Calculated properties

| crystal | symmetry | case | measured | theory | remark | result |
|---|---|---|---|---|---|---|
| Pb$_{3}$S$_{2}$Se | #164 | uniaxial strain ε = +0.75% along [11$\bar{2}$0] | - | PBEsol | - | cell volume per atom 26.6 Å³/atom |
| Al$_{3}$P$_{2}$As | #44 | uniaxial ε_[001] = +2%, ε$_{⊥}$ = 0 | - | PBEsol | - | average distance from each atom to its closest neighbor 2.398 angstrom; distance from arsenic to the closest atom in its first coordination shell 2.456 angstrom; longest As–X distance (X = first-shell neighbor) 2.471 angstrom |
| CaPbZrTiO$_{6}$ | #6 | (010) in-plane biaxial strain of +2% | - | SCAN | - | calculated band gap E$_{g}$ 3.33 eV |
| In$_{2}$F | #164 | - | - | PBEsol | - | calculated density 6.869 g/cc; average distance from each atom to its closest neighbor 2.649 angstrom; cell length a 3.223 angstrom; lattice parameter c 6.682 angstrom; average of the 3 shortest interatomic distances from the In site 2.649 angstrom |
| Zr$_{2}$N | #136 | - | - | PBEsol | - | calculated density 6.918 g/cc; average distance from each atom to its closest neighbor 2.249 angstrom; cell length a 5.367 angstrom; lattice parameter c 3.274 angstrom; average of the 3 shortest interatomic distances from the Zr site 2.251 angstrom |
| MnCoB$_{2}$ | #31 | uniaxial strain ε = +0.5% along [100] | - | PBEsol | - | cell length a 3.025 angstrom; b-axis lattice constant 5.208 angstrom; lattice parameter c 3.971 angstrom; calculated density 7.194 g/cc; average distance from each atom to its closest neighbor 1.960 angstrom; distance from cobalt to the closest atom in its first coordination shell 2.077 angstrom |
| BP | #160 | - | BP (F-43m): volume = 11.77 Å³/atom (diffraction) | rVV10 | - | cell volume per atom 16.7 Å³/atom |
| Na$_{4}$B$_{2}$O$_{5}$ | #15 | (100) in-plane biaxial strain of +2% | - | PBE+D3 | - | calculated band gap E$_{g}$ 3.56 eV |
| Mn2SeTe | P4/mmm | - | - | PBE | not the ground state | density of states within about 0.2 eV of the Fermi energy 0.557 states/eV per atom; average band velocity magnitude at E$_{F}$ 4.514 10⁵ m/s; spin polarisation near the Fermi level -15.28 %; largest on-site spin moment 4.237 μB |
| ordered Zr$_{0.75}$Ti$_{0.25}$N | #123 | (001) in-plane biaxial strain of +1.5% | - | LAK | - | density of states within about 0.2 eV of the Fermi energy 0.376 states/eV per atom |
| wurtzite ZnO | #186 | uniaxial strain ε = +2% along [1$\bar{1}$00] | - | Tersoff (force field) | - | lowest optical phonon frequency at Γ (imaginary shown as negative) 146.9 1/cm |
| KLaAl$_{2}$As$_{2}$ | #6 | - | - | PBE+D4 | - | cell volume per atom 31.0 Å³/atom |
| HfSnO$_{4}$ | #115 | - | - | rSCAN | doubtful: it includes the strain energy of another functional's geometry | formation energy -2.81 eV per atom |
| MgLa2TiO6 | P21/c | at 12 GPa | - | PBE | - | hole effective mass (harmonic mean over directions) 1.128 m_e |
| α-BeI$_{2}$ | #72 | - | density = 4.325 g/cm³ (orthorhombic, 298 K), a = 6.025, b = 11.316, c = 6.035 Å (diffraction, on the paper's own axes) | PBE+D3(BJ) | - | calculated density 4.383 g/cc; average distance from each atom to its closest neighbor 2.414 angstrom; cell length a 5.933 angstrom; b-axis lattice constant 11.26 angstrom; lattice parameter c 5.960 angstrom; average of the 2 shortest interatomic distances from the I site 2.414 angstrom |
| HfNb$_{2}$CrC$_{4}$ | #160 | - | - | LDA | - | density of states within about 0.2 eV of the Fermi energy 0.461 states/eV per atom; spin polarisation near the Fermi level 21.21 %; largest on-site spin moment 1.592 μB |
| wurtzite ZnS | #186 | - | ZnS (phase not stated): electronic permittivity = 5 | PBE | - | lowest optical phonon frequency at Γ (imaginary shown as negative) 67.05 1/cm; relative permittivity ε$_{r}$ (electronic contribution, averaged over directions) 5.845 |
| Li2ZrSeO6 | R3 | - | - | PET-OMat-S+D3(BJ) (machine-learned potential) | - | lowest optical phonon frequency at Γ (imaginary shown as negative) 165.2 1/cm |
| Co8SiGe3 | Imm2 | - | - | MACE-MPA-0 (machine-learned potential) | - | cell volume per atom 11.5 Å³/atom |
| BaPbZr$_{2}$O$_{6}$ | #8 | - | - | r2SCAN | - | formation energy -3.15 eV per atom |
| ordered Sn$_{0.5}$Ge$_{0.25}$Si$_{0.25}$ | #160 | - | - | PBE | - | formation energy 0.07 eV per atom |
| GaAl$_{2}$P$_{3}$ | #156 | - | - | PBE | - | lowest optical phonon frequency at Γ (imaginary shown as negative) 81.72 1/cm; relative permittivity ε$_{r}$ (electronic contribution, averaged over directions) 8.926 |
| ordered In$_{0.5}$Ga$_{0.5}$P | #31 | uniaxial ε_[100] = +2%, ε$_{⊥}$ = 0 | - | MACE-MPA-0+D3(BJ) (machine-learned potential) | - | E$_{strain}$ 3.484 meV atom⁻¹; stress along the uniaxial loading direction (positive for tension) 2.385 GPa |
| c-Si | - | - | bulk modulus = 99 GPa (diamond) | PBE | - | B$_{0}$ 88 GPa |
| NbMn$_{10}$Bi$_{5}$ | #97 | - | - | PBE | - | largest on-site spin moment 3.430 μB |
| Pt$_{2}$Ga | #189 | - | - | r2SCAN | - | formation energy -0.49 eV per atom |
| GeAl2HfO6 | P4/mmm | - | - | MACE-MPA-0 (machine-learned potential) | - | B$_{0}$ 210 GPa |
| PTaC$_{2}$ | #186 | - | - | PBE | - | density of states within about 0.2 eV of the Fermi energy 0.697 states/eV per atom |
| LaRu$_{3}$SiSb | #187 | - | - | PBEsol | - | density of states within about 0.2 eV of the Fermi energy 0.826 states/eV per atom |
| CaMgS$_{2}$ | #123 | - | - | PET-MAD-S 1.6 (machine-learned potential) | - | configurational energy (R$\bar{3}$m ordering taken as zero) 54.00 meV atom⁻¹ |
| SnVS$_{2}$Te$_{2}$ | #187 | - | - | PBE+D3(BJ) | - | calculated density 6.005 g/cc; average distance from each atom to its closest neighbor 2.659 angstrom; cell length a 3.576 angstrom; lattice parameter c 12.21 angstrom; average of the 6 shortest interatomic distances from the Sn site 2.630 angstrom |
| WMoS3Se | P3m1 | - | - | HSE06 | - | calculated band gap E$_{g}$ 1.27 eV |